Simulation summary

| crystal | space group | system | method | remark | result | experiment |
|---|---|---|---|---|---|---|
| delafossite CuAlO₂ | R-3m, No. 166 | point defect Pb_Cu, dopant: Pb, 11.1% | DFT-PBEsol | doubtful: the cells may be in different spin or electronic states, so their differences needn't come from the stated change | calculated width of the largest electronic gap close to EF 1.188 eV | - |
| Zr3GeO8 | I-42m | - | optB86b-vdW | - | calculated width of the largest electronic gap close to EF 4.092 eV; calculated E_LUMO − E_HOMO 4.092 eV | - |
| WSSe | Pmma | neutral Se vacancy, 24-atom cell | HSE06+D3(BJ) | - | calculated width of the largest electronic gap close to EF 0.851 eV; calculated E_LUMO − E_HOMO 0.851 eV | WSSe (P3m1): optical gap 1.89 eV (film, 1 layer, 4 K, reflectance contrast and photoluminescence) |
| monoclinic In₂Ge₂O₇ | - | - | GW (G0W0 from r2SCAN) | - | calculated width of the largest electronic gap close to EF 4.032 eV; calculated E_LUMO − E_HOMO 4.032 eV | band gap 4.43 eV |
| δ-LiAlO₂ | - | neutral point defect v_O, periodic cell with 40 atoms | B1WC | - | calculated width of the largest electronic gap close to EF 4.817 eV; calculated E_LUMO − E_HOMO 4.817 eV | - |
| BeO | P4₂/mnm, No. 136 | point defect Ge_Be, 1-in-16 replacement | DFT-HSE06 | - | calculated width of the largest electronic gap close to EF 4.612 eV; calculated E_LUMO − E_HOMO 4.612 eV | undoped BeO (P63mc): band gap 10.6 eV |
| Ge8SSe2Te5 | Pm | Sb substituting for Ge (site 8 of 8), 1 in 16 | r2SCAN+SOC | - | calculated width of the largest electronic gap close to EF 0.349 eV; calculated E_LUMO − E_HOMO 0.000 eV | - |
| LiAlPb₂O₆ | R3, No. 146 | - | mTASK | - | calculated width of the largest electronic gap close to EF 1.725 eV; calculated E_LUMO − E_HOMO 1.725 eV | - |
| Cd₂Zn₂S₃Se | R3m, No. 160 | neutral point defect v_S (next to 4 Cd), periodic cell with 32 atoms | DFT-HSE06 | - | calculated width of the largest electronic gap close to EF 2.090 eV; calculated E_LUMO − E_HOMO 2.090 eV | - |
| MgCd2ZnTe4 | Pmm2 | - | DFT-HSE06 | - | calculated width of the largest electronic gap close to EF 2.077 eV; calculated E_LUMO − E_HOMO 2.077 eV | - |
| Na2PbI4 | Cmmm | Sn substituting for Pb, 25% Sn | optB88-vdW | - | calculated width of the largest electronic gap close to EF 2.561 eV; calculated E_LUMO − E_HOMO 2.561 eV | - |
| 1T-PtS2 | P-3m1 | Te substituting for Pt, 1 in 9 | RS-DDH | - | calculated width of the largest electronic gap close to EF 0.301 eV; calculated E_LUMO − E_HOMO 0.286 eV | undoped PtS2 (P-3m1): band gap 0.95 eV (layer-type structure) |
| Mg₂CdZn₅O₈ | P3m1, No. 156 | neutral point defect Cd_Mg (site 2 of 2), periodic cell with 48 atoms | B3PW91 | - | calculated width of the largest electronic gap close to EF 2.142 eV; calculated E_LUMO − E_HOMO 2.142 eV | - |
| Mg2Zn4S5Te | P3 | Al substituting for Mg (4-fold site), 1 in 6 | DFT-r2SCAN | - | calculated width of the largest electronic gap close to EF 2.713 eV; calculated E_LUMO − E_HOMO 0.000 eV | - |
| Ca₃Y₃AgS₈ | R-3m, No. 166 | - | DFT-HSE06 | - | calculated width of the largest electronic gap close to EF 1.114 eV; calculated E_LUMO − E_HOMO 1.114 eV | - |
| KCdBiCl6 | P312 | neutral Cl vacancy, 27-atom cell | DFT-HSE06 | - | calculated width of the largest electronic gap close to EF 2.213 eV; calculated E_LUMO − E_HOMO 1.867 eV; total magnetic moment per cell 1 Bohr magnetons; maximum site-projected spin moment 0.391 Bohr magnetons | - |
| MgCd₅S₄Te₂ | Cm, No. 8 | - | PBEsol0 | - | calculated width of the largest electronic gap close to EF 2.304 eV; calculated E_LUMO − E_HOMO 2.304 eV | - |
| CdS | P6₃mc, No. 186 | neutral point defect v_S (site 1 of 2), periodic cell with 32 atoms | GW (G0W0 from PBEsol) | - | calculated width of the largest electronic gap close to EF 1.647 eV; calculated E_LUMO − E_HOMO 1.647 eV | undoped CdS (sphalerite, F-43m): band gap 2.4 eV |
| Pb₂CdSeTe₂ | P3m1, No. 156 | - | DFT-HSE06 | - | calculated width of the largest electronic gap close to EF 0.711 eV; calculated E_LUMO − E_HOMO 0.711 eV | - |
| K₂AgSb | Cmcm, No. 63 | point defect Se_Sb, dopant: Se, 8.33% | DFT-r2SCAN | - | calculated width of the largest electronic gap close to EF 1.432 eV; calculated E_LUMO − E_HOMO 0.000 eV | - |
| Cd₃Ga₂GeO₈ | Cm, No. 8 | - | DFT-r2SCAN | - | calculated width of the largest electronic gap close to EF 1.033 eV; calculated E_LUMO − E_HOMO 1.033 eV | - |
| MgY₂HfO₆ | P2₁/c, No. 14 | point defect N_O (site 3 of 3), 1-in-24 replacement | DFT-HSE06 | - | calculated width of the largest electronic gap close to EF 3.098 eV; calculated E_LUMO − E_HOMO 2.653 eV; total magnetic moment per cell 1 Bohr magnetons; maximum site-projected spin moment 0.721 Bohr magnetons | - |
| ordered ZrS₀.₅Se₁.₅ | - | two-dimensional structure | DFT-r2SCAN | - | calculated width of the largest electronic gap close to EF 0.935 eV; calculated E_LUMO − E_HOMO 0.935 eV | - |
| Ga₄P₂AsSb | Pm, No. 6 | - | DFT-HSE06 | - | calculated width of the largest electronic gap close to EF 0.643 eV; calculated E_LUMO − E_HOMO 0.643 eV | - |
| Ti₂GeO₆ | P4₂/mnm, No. 136 | - | HLE17 | - | calculated width of the largest electronic gap close to EF 1.593 eV; calculated E_LUMO − E_HOMO 1.593 eV | - |
| TiO2-II | Pbcn | Ag substituting for Ti, 25% Ag | DFT-HSE06 | - | calculated width of the largest electronic gap close to EF 1.774 eV; calculated E_LUMO − E_HOMO 0.624 eV; total magnetic moment per cell 0.998 Bohr magnetons; maximum site-projected spin moment 0.317 Bohr magnetons | TiO2 (Pbcn): band gap 3.18 eV (powder, nanostructure, valence-loss EELS and UV-VIS diffuse reflectance) |
| Y₂C₃N₆ | C2/m, No. 12 | point defect Er_Y, dopant: Er, 25% | DFT-HSE06 | doubtful | calculated width of the largest electronic gap close to EF 3.531 eV | - |
| Rb₅AgO₂Te | P4/mmm, No. 123 | point defect Zn_Ag, 1-in-4 replacement | DD-PBE0 | - | calculated width of the largest electronic gap close to EF 2.101 eV; total magnetic moment per cell 1 Bohr magnetons; maximum site-projected spin moment 0.032 Bohr magnetons | - |
| Li2MgCl4 | Cmmm | Sb substituting for Mg, 1 in 4 | PBE0-1/3 | doubtful | calculated width of the largest electronic gap close to EF 3.139 eV | - |
| Rb₂Co₂NiS₄ | Fmmm, No. 69 | - | DFT-HSE06 | - | calculated width of the largest electronic gap close to EF 1.980 eV; calculated E_LUMO − E_HOMO 1.980 eV; maximum site-projected spin moment 1.057 Bohr magnetons | - |
| Ta2NbSbO10 | Cm | neutral O vacancy (site 1 of 8), 28-atom cell | HSE06@PBE | - | calculated width of the largest electronic gap close to EF 3.860 eV; calculated E_LUMO − E_HOMO 3.860 eV | - |
| InAl₅N₃As₃ | Cm, No. 8 | point defect P_As (site 2 of 3), 1-in-9 replacement | DFT-HSE06 | - | calculated width of the largest electronic gap close to EF 0.506 eV; calculated E_LUMO − E_HOMO 0.506 eV | - |